Computed values

γ-GeTe [Pnma] by mBEEF => strong-absorption onset (α = 10 μm⁻¹) 0.747 eV, power reflection coefficient at 589 nm 70.30 %, index of refraction at 589 nm 4.183, Im(ñ) at 589 nm 5.428, index of refraction at 193 nm 1.353, Im(ñ) at 193 nm 1.659; vs experimental value: GeTe (R3m): refractive index 6 (polycrystal, 298 K, zero-frequency limit, electronic part only)
RuIrNi3Al5 [P4mm], +3% biaxial strain in the (001) plane by rMS-RPBEl => mean density of states in a window of roughly ±0.2 eV centred on E_F 0.306 states/eV per atom
B20-type RhGe by SevenNet-l3i5 (machine-learned potential) => mean atomic volume 15.1 A^3/atom; vs experimental value: RhGe (Pnma): volume 15.01 Å³/atom (diffraction)
pyrophyllite dehydroxylate (Al2Si4O11) by r2SCAN+D3(BJ) => E_f -3.13 eV per atom
Mg2AgAlTe4 [I-42m], -1.5% biaxial strain in the (100) plane, other dimensions held by r2SCAN+rVV10 => harmonic average of the effective mass of holes over crystal directions 0.466 m₀, strain energy 4.337 meV atom⁻¹, average of the two in-plane principal stresses (tension taken as positive) -1.491 GPa
Y3FeIn5 [P-62m] by PBEsol+SOC (remark: not the ground state) => net spin moment 0.16 μ_B/atom
La2InTe [Pmmm] by HSE06 (remark: doubtful: it includes the strain energy of another functional's geometry) => energy relative to the Cmcm phase 99.42 meV atom⁻¹
La2SiO5 [C2/c] by PBEsol => computed band gap 4.04 eV; vs experimental value: La2SiO5 (P21/c): optical gap 4.94 eV (undoped, indirect-allowed Tauc plot, diffuse reflectance)
RuPt2AgCu4 [R-3m] by BEEF-vdW => mean density of states in a window of roughly ±0.2 eV centred on E_F 0.639 states/eV per atom, near-E_F spin polarization -44.15 %, largest atomic spin magnetic moment 1.489 μB
CaCrF6 [Fm-3m] by PBEsol => mean atomic volume 16.7 A^3/atom; vs experimental value: CaCrF6 (R-3): volume 14.54 Å³/atom (diffraction)
BaVMnP2 [F222] by PBEsol (remark: not the ground state) => mass density 5.464 g/cc, average nearest-neighbor distance 2.496 angstrom, cell parameter a 5.352 angstrom, lattice parameter b 13.03 angstrom, unit cell dimension c 15.96 angstrom
NiCo6Ge [P-6m2] by HSE06 => net spin moment 1.50 μ_B/atom
Ag2ZnGeS2Se2 [Fmm2] by r²SCAN => mass density 5.181 g/cc, average nearest-neighbor distance 2.368 angstrom, cell parameter a 7.629 angstrom, lattice parameter b 7.876 angstrom, unit cell dimension c 12.28 angstrom, average Ag-site bond length (4 nearest neighbors) 2.586 angstrom
TaIrP [Pnma] by MS-PBEl (remark: doubtful: it includes the strain energy of another functional's geometry) => E_f -0.63 eV per atom
Al5NAs3Sb [Cm] by PET-OMat-S (machine-learned potential) => E_f -0.33 eV per atom
NpCu4Al8 [I4/mmm] by LDA => mean density of states in a window of roughly ±0.4 eV centred on E_F 0.705 states/eV per atom, near-E_F spin polarization 58.86 %, largest atomic spin magnetic moment 3.593 μB